{"formula": "ordered In0.2Ga0.6Al0.2N", "sg": "Cm", "case": "point defect Al_i⁰, 30-atom cell, μi = μi(pure element)", "xc": "PBE", "defect formation energy [eV]": 5.0}
{"formula": "ordered Al0.5In0.125Ga0.375N", "sg": "P-4", "xc": "PBE", "energy of mixing from In5Ga3N8 and Al5Ga3N8 in the P-4 structure [meV/atom]": 15.95}
{"formula": "rock-salt NaBr", "sg": "Fm-3m", "case": "neutral O interstitial, 32-atom cell, Na-rich", "xc": "PBE+D3", "remark": "doubtful: it includes the strain energy of another functional's geometry", "defect formation energy [eV]": 0.8}
{"formula": "Ti2CoAl3", "sg": "P4mm", "xc": "RPBE", "calculated band gap [eV]": 0.0}
{"formula": "ordered CdSe0.25S0.75", "sg": "P-43m", "xc": "MACE-MPA-0 (machine-learned potential)", "shear modulus (Hill average) [GPa]": 13.85, "Young's modulus (Hill average) [GPa]": 37.91, "energy of mixing from CdSe and CdS in the F-43m structure [meV/atom]": 3.616, "Poisson's ratio (Hill average)": 0.368, "longitudinal speed of sound in a polycrystal [km/s]": 3.736, "transverse speed of sound in a polycrystal [km/s]": 1.705}
{"formula": "Rb3As5O9", "sg": "P31m", "case": "point defect v_Rb⁰, 34-atom cell, μi = μi(pure element)", "xc": "PBEsol", "defect formation energy [eV]": 4.1}
{"formula": "CrB-type YSi(1 0 0) slab", "sg": "Cmcm", "case": "film thickness 6.4 Å", "xc": "PET-OMAD-S (machine-learned potential)", "surface energy [J/m2]": 1.6}
{"formula": "ordered SrBiO2Br0.5Cl0.5", "sg": "Amm2", "xc": "LDA", "energy of formation [eV/atom]": -2.3}
{"formula": "gray As", "sg": "R-3m", "case": "isolated sheet, 2 monolayers", "xc": "rev-vdW-DF2", "mean distance to the nearest neighbour [Å]": 2.527, "height between the outermost atoms [Å]": 5.124, "mean spacing of the layers [Å]": 3.761}
{"formula": "PbSi2C3", "sg": "Imm2", "case": "(100) surface, 4.9 Å film", "xc": "PBE", "work function [eV]": 4.5}
{"formula": "ordered Cd0.5Hg0.5S0.5Te0.5(11-20) slab", "sg": "R3m", "case": "film thickness 4.4 Å", "xc": "PBEsol", "electron affinity [eV]": 3.9}
{"formula": "CdMgZn4Se6", "sg": "P3m1", "xc": "SevenNet-0 (machine-learned potential)", "energy of formation [eV/atom]": -0.8}
{"formula": "ordered MoS0.25Se1.75", "sg": "Pm", "case": "point defect Sb_Se (site 5 of 7), 1-in-14 replacement", "xc": "rev-vdW-DF2", "substitution energy [eV]": 1.9}
{"formula": "ordered Hf0.5Ti0.5C(1 1 0) slab", "sg": "P4/mmm", "case": "film thickness 11.2 Å", "xc": "PBEsol", "surface energy [J/m2]": 1.8}
{"formula": "ordered NiGe0.5Si0.5(0 1 0) slab", "sg": "Pmn21", "case": "film thickness 5.3 Å", "xc": "PBE", "work function [eV]": 4.7}
{"formula": "AgGaTe2", "sg": "I-42d", "case": "Sn substituting for Ga, 1 in 8", "xc": "PBE0", "remark": "doubtful", "net spin moment of the cell [μB]": 1}
{"formula": "B2 RuAl", "sg": "Pm-3m", "case": "point defect Si_Al, 1-in-16 replacement", "xc": "PBEsol", "lattice constant a [Å]": 2.970, "mean distance from the doped site to its 8 nearest neighbours [Å]": 2.519, "change in volume per atom [%]": -0.561}
{"formula": "ordered PbS0.5Se0.5", "sg": "Pmmm", "case": "point defect v_Se⁰, biaxially strained by +0.75% in the (100) plane ({110} in cubic notation), cell of 32 atoms", "xc": "PBEsol", "mean outward shift of the defect site's first shell of neighbours [Å]": -0.098, "largest shift of a host atom [Å]": 0.109}
{"formula": "Si2CGe", "sg": "R3m", "xc": "PBE+D3(BJ)", "density of states within about 0.4 eV of the Fermi level [states/eV per atom]": 0.155}
{"formula": "GeSi5", "sg": "Imm2", "xc": "HSE06", "calculated band gap [eV]": 1.1}
{"formula": "Ti2O3(0001) slab", "sg": "R-3c", "case": "film thickness 9.2 Å", "xc": "PBE", "work function [eV]": 3.0, "experiment": "Ti2O3 (R-3c): work function 3.9 eV (single crystal, (10-12) face, UHV cleaved)"}
{"formula": "Ge3C", "sg": "P3m1", "case": "point defect v_Ge⁰ (site 2 of 6), simulation box of 32 atoms", "xc": "PBE", "mean outward shift of the defect site's first shell of neighbours [Å]": -0.469, "largest shift of a host atom [Å]": 0.524}
{"formula": "alpha-LiFeO2-type LiInO2", "case": "+1.2% biaxial strain in the (001) plane", "xc": "HSE06", "calculated widest gap near the Fermi level [eV]": 3.513, "calculated gap between filled and empty levels [eV]": 3.513, "experiment": "unstrained LiInO2 (tetragonal, I41/amd): band gap 4.0 eV (powder, UV-vis diffuse reflectance)"}
{"formula": "CoPtNi", "sg": "P4/nmm", "case": "(100) surface, 5.3 Å film", "xc": "PBE", "remark": "doubtful: it includes the strain energy of another functional's geometry", "surface energy [J/m2]": 1.9}
{"formula": "RhPt(11-20) slab", "sg": "R-3m", "case": "film thickness 6.8 Å", "xc": "PBEsol", "density of states within about 0.2 eV of the Fermi level [states/eV per atom]": 1.876}
{"formula": "Sn3Hf3S6TeSe5", "sg": "P31m", "xc": "PBE+D3(BJ)", "remark": "doubtful: the gap is so narrow that the bands may be inverted", "mean electron mass [m_e]": 0.53}
{"formula": "GaTe", "case": "isolated sheet", "xc": "HSE06@PBE", "calculated band gap [eV]": 2.1}
{"formula": "Co", "sg": "Fm-3m", "case": "(001) surface, 3.5 Å film", "xc": "PBE", "density of states within about 0.2 eV of the Fermi level [states/eV per atom]": 1.152, "spin polarisation near the Fermi level [%]": -72.95, "largest spin moment on one atom [μB]": 1.768}
{"formula": "Ba2BiPbO6", "sg": "C2/m", "xc": "r2SCAN", "mean distance from Bi to its 6 nearest neighbours [Å]": 2.174, "mean distance from Pb to its 6 nearest neighbours [Å]": 2.202}
{"formula": "laitakarite (Bi4Se3)", "case": "point defect C_i⁰, Se-rich environment, 28 atoms per supercell", "xc": "r2SCAN+D3(BJ)", "remark": "doubtful: it includes the strain energy of another functional's geometry", "defect formation energy [eV]": 4.2}
{"formula": "SiO2", "case": "thin (001)-oriented layer, roughly 9 Å in thickness, outermost O sites occupied by S", "xc": "PBE", "mean distance to the nearest neighbour [Å]": 1.677, "distance from a replaced site to the nearest atom of the rest of the film [Å]": 1.946}
{"formula": "Pb4FeRuTa2O12", "sg": "I4/mmm", "xc": "PET-OMat-S (machine-learned potential)", "highest zone-centre vibration of the computed cell [cm⁻¹]": 856.6}